- orthorhombic Cl1 Co2 N1 (space group Pna21, orthorhombic): r2SCAN+rVV10 largest atomic moment 1.89 μB, magnetisation 0.00 T
- cubic Li3 Rh2 Si2 (space group I-43m, cubic): DFT (r2SCAN) density 4.78 g/cm³, energy above competing phases -95 meV/atom, cohesive energy 4.29 eV/atom, states at Fermi level 0.27 per eV per atom
- tetragonal Al1 In1 Mg1 Te4 (space group I-4, tetragonal): hybrid DFT (HSE06) computed least direct gap 2.37 eV
- alpha-LiPrW2O8: hybrid DFT (HSE06) volume 13.2 Å³ per atom [measured: volume = 12.93 Å³/atom (diffraction)]
- Ti3HgH3 (space group Pm-3n): DFT (r2SCAN) volume 10.9 Å³ per atom
- tetragonal Pt2 Si2 U1 (space group P4/nmm, tetragonal): DFT-PBE largest atomic moment 2.19 μB, magnetisation 0.00 T, size of the spin polarisation at Fermi level 0.0 %, lead of parallel spins over the best other order -54 meV per magnetic atom [measured: ordered moment = 1.67 μB (for U)]
- tetragonal Ag2 Br4 Cd1 (space group I-4, tetragonal): r2SCAN+rVV10 computed band gap 2.05 eV
- orthorhombic Au3 Tm1 (space group Pmmn, orthorhombic): DFT-PBE (remark: 4f levels left out) computed band gap 0.00 eV
- orthorhombic Au1 Cs1 Te1 (space group Pmma, orthorhombic): r2SCAN+rVV10 computed least direct gap 1.39 eV
- tetragonal Co2 Fe1 (space group I4/mmm, tetragonal): phonons alone in PBEsol, with the spins held in order, at 300 K phonon-limited resistivity at 300 K 2.53 μΩ cm, phonon-limited mean free path of electrons at 300 K 55.2 nm
- monoclinic Hg1 O6 Sr2 W1 (space group P21/c, monoclinic): DFT (r2SCAN) volume 14.2 Å³ per atom
- BeAlMoO4 (space group Pnma): r2SCAN+U largest atomic moment 1.76 μB, magnetisation 0.00 T, lead of parallel spins over the best other order -16 meV per magnetic atom
- rhombohedral Co11 Lu2 Ni6 (space group R-3m, rhombohedral): DFT (r2SCAN) formation energy -0.15 eV per atom
- Heusler Ni2CuSn: DFT (r2SCAN) net magnetic moment 0.00 μB per atom
- orthorhombic Cs1 Nb1 O6 Te1 (space group Ima2, orthorhombic): DFT (r2SCAN) net magnetic moment 0.00 μB per atom
- YTeI (space group C2/m): r2SCAN+D4 volume 38.6 Å³ per atom
- NaMnF3 (space group Pnma): DFT (r2SCAN) formation energy -2.94 eV per atom
- tetragonal Cu2 S4 Ti1 Zn1 (space group P-42m, tetragonal): hybrid DFT (HSE06) computed band gap 2.68 eV
- monoclinic In1 K1 Mg1 Sb2 (space group P2/m, monoclinic): HSEsol net magnetic moment 0.00 μB per atom
- monoclinic Al3 In1 Te6 (space group Cm, monoclinic): DFT (r2SCAN) bulk modulus 16 GPa
- tetragonal Bi2 Hf9 Hg2 Os7 (space group P4mm, tetragonal): the learned potential PET-MAD, at its own relaxed structure and not DFT's volume, as a learned potential alone relaxes it 19.59 Å³ per atom, formation energy, as a learned potential alone relaxes it -0.532 eV per atom, energy above rivals, as a learned potential alone relaxes it 56 meV per atom
- monoclinic As2 O2 Se3 Sr2 (space group C2, monoclinic): DFT (r2SCAN) volume 23.3 Å³ per atom
- cubic K2LiAlF6, start: r²SCAN: G₀W₀@r2SCAN least direct gap by G0W0 from r2SCAN 13.00 eV, excess of the least direct gap over the band gap by G0W0 from r2SCAN 0.00 eV
- Ti2NbC (space group P63/mmc): DFT (r2SCAN) volume 14.4 Å³ per atom
- cubic Gd1 Pt5 (space group F-43m, cubic): DFT-PBE density 17.54 g/cm³, energy above competing phases 84 meV/atom, cohesive energy 5.84 eV/atom, states at Fermi level 0.98 per eV per atom
- ScAg3 (space group Pm-3m), no spin: DFT (r2SCAN) computed band gap 0.00 eV
- tetragonal Ca1 F5 La1 (space group P4/mmm, tetragonal): DFT (r2SCAN) formation energy -4.32 eV per atom
- triclinic Cr2 Cu1 O12 S2 (space group P-1, triclinic): hybrid DFT (HSE06) band gap by HSE06 1.33 eV
- triclinic Lu3 Nb2 O12 Ta1 (space group P1, triclinic), without spin polarization: r2SCAN+rVV10 formation energy -3.44 eV per atom
- tetragonal La1 O7 Sr2 Ti2 (space group I4mm, tetragonal): PBEsol+DMFT at 600 K, paramagnetic mass enhancement by DMFT 1.5, electronic heat capacity coefficient γ by DMFT, per formula unit 21.0 mJ/(mol K²), largest instantaneous local moment along one axis by DMFT 1.26 μB, paramagnet's largest lasting local moment along one axis by DMFT 0.2 μB, paramagnet's gap by DMFT 0.0 eV
- rhombohedral Au1 S2 V1 (space group R3m, rhombohedral): DFT (r2SCAN) largest atomic moment 1.54 μB, magnetisation 0.00 T, size of the spin polarisation at Fermi level 0.0 %, lead of parallel spins over the best other order -196 meV per magnetic atom
- scheelite-type HfSiO4 (space group I41/a, tetragonal): DFT (r2SCAN) static dielectric constant 14.0 [measured: HfSiO4 (amorphous): static permittivity = 11]